DFT results

- CaFeCoAs₂ (I4̄m2): MACE-MPA-0 (machine-learned potential) (remark: doubtful: it relaxed to a cell whose proportions differ from the given one's by over 8%) incompressibility 79 GPa
- K4CdAs2 (R-3m): r2SCAN calculated max. energy gap near E$_F$ 0.975 eV, calculated highest occupied to lowest unoccupied eigenvalue gap 0.975 eV
- Th-Bi compound Th$_5$Bi$_3$ (P6$_3$/mcm): r2SCAN electronic density of states near the Fermi level (within about 0.4 eV) 1.120 states/eV per atom
- MnSi$_2$ (manganese silicide) (I4/mcm), (101) surface, 5.4 Å thin film: MACE-MPA-0 (machine-learned potential) surface energy 1.3 J/m^2
- NiSi, (001) film, about 8 Å thick, with Pd for the outermost Ni: PBEsol electronic density of states near the Fermi level (within about 0.2 eV) 0.416 states/eV per atom
- ordered CdSe$_{0.2}$Te$_{0.8}$ (R3m), (11$\bar{2}$0) surface, 6.8 Å thin film: PBEsol conduction band minimum below the vacuum level 3.9 eV
- CuAl3 (C2/m): PBEsol cell length a 8.982 Å, unit-cell edge length b 2.800 Å, cell parameter along the c axis 4.781 Å, density 4.070 g/cm^3, average nearest-neighbor distance 2.651 Å, conventional unit-cell parameter β 101.3 degrees
- B1 AlAs: PET-OMat-S (machine-learned potential) volume 19 Å³/atom [lab value: AlAs (F-43m): volume 22.67 Å³/atom (diffraction)]
- AgB (silver boride) (P6$_3$/mmc): PBEsol electronic density of states near the Fermi level (within about 0.4 eV) 0.223 states/eV per atom
- RuIr$_3$O$_8$ (ruthenium iridium oxide) (Cmmm), (100) surface, 9.5 Å thin film: SevenNet-l3i5 (machine-learned potential) surface energy 1.2 J/m^2
- InAl2P3 (P3m1), (11-20) surface, 6.0 Å film: PBE surface energy 0.8 J/m^2
- SrTaNO2 (Pmc21), (010) surface, 23.0 Å film: PBEsol conduction band minimum below the vacuum level 4.2 eV
- TaNbCP (P$\bar{6}$m2): LDA (remark: doubtful: it includes the strain energy of another functional's geometry) enthalpy of mixing ΔH$_{mix}$ from the P$\bar{6}$m2 end members TaNbC$_2$ and TaNbP$_2$ 356.4 meV/atom
- ScInAlN$_3$ (scandium indium aluminum nitride) (P3m1), (11$\bar{2}$0) surface, 9.4 Å thin film: PBE surface energy 1.8 J/m^2
- MgCuCr4Se8 (F-43m): PBE volume 21 Å³/atom
- BaAgAs (P63/mmc), (11-20) surface, 6.8 Å film: WC surface energy 1.0 J/m^2
- InGaN2 (P3m1): GFN1-xTB (tight binding) volume 15 Å³/atom
- MgPdPt$_2$N$_3$F$_3$ (Pm): PBE calculated E$_{gap}$ 0.0 eV
- AgCuCl$_2$ (silver copper chloride) (P3m1), (11$\bar{2}$0) surface, 7.9 Å thin film: PBEsol calculated E$_{gap}$ 1.3 eV
- MgSiN$_2$ (R3m), (11$\bar{2}$0) surface, 7.7 Å thin film: PBE ionization energy 4.8 eV
- PdSn (Pnma), (100) surface, 9.1 Å film: rev-vdW-DF2 workfunction 4.5 eV
- NbSSe, P dopant on a Se site in a sheet, 25% P doping: SCAN electronic density of states near the Fermi level (within about 0.4 eV) 0.610 states/eV per atom
- rock-salt HfC, Mn dopant on a Hf site, 1 in every 16 substituted: LDA electronic density of states near the Fermi level (within about 0.4 eV) 0.172 states/eV per atom, degree of spin polarisation around E$_F$ -1.00 %, total magnetic moment per cell 2.728 Bohr magnetons, max. atomic spin moment m$_s$ 2.437 Bohr magnetons
- ordered Ge$_{0.8}$Si$_{0.2}$ (C2/m), (001) surface, H-passivated thin film, t = 8.5 Å: rev-vdW-DF2 conduction band minimum below the vacuum level 3.2 eV
- orthorhombic IrSi, (001) surface, 12.6 Å thin film: PBE average nearest-neighbor distance 2.406 Å, slab thickness between the outermost nuclei 11.39 Å, minimum interatomic distance 2.391 Å
- chalcopyrite CdGeAs$_2$, (110) surface, 8.4 Å thin film: LDA conduction band minimum below the vacuum level 4.6 eV
- KI (potassium iodide) (Fm$\bar{3}$m): SevenNet-0 (machine-learned potential) formation enthalpy -1.6 eV per atom [lab value: formation enthalpy -327.9 kJ/mol (compiled standard enthalpy)]
- Ru-Al compound RuAl (R$\bar{3}$m), neutral vacant Al site, 32-atom supercell at -1.5% (111) epitaxial strain: PBEsol electronic density of states near the Fermi level (within about 0.4 eV) 0.815 states/eV per atom
- ordered Ta$_{0.25}$Nb$_{0.75}$C (C2/m): r2SCAN electronic density of states near the Fermi level (within about 0.4 eV) 0.343 states/eV per atom
- InAl$_2$N$_2$P (P3m1), (11$\bar{2}$0) surface, 6.9 Å thin film: PBEsol ionization energy 5.0 eV
- alpha-CuInSe$_2$, (110) surface, 8.2 Å thin film: PBEsol ionization energy 5.1 eV [lab value: CuInSe2 (I-42d): ionisation energy 5.65 eV (single crystal, (011) face, photoelectron spectroscopy)]
- ordered Sn$_{0.5625}$Si$_{0.4375}$ (Cmm2), B dopant on a Si site (site 4 of 4), 14.3% B doping: PBEsol+D3(BJ) electronic density of states near the Fermi level (within about 0.4 eV) 0.154 states/eV per atom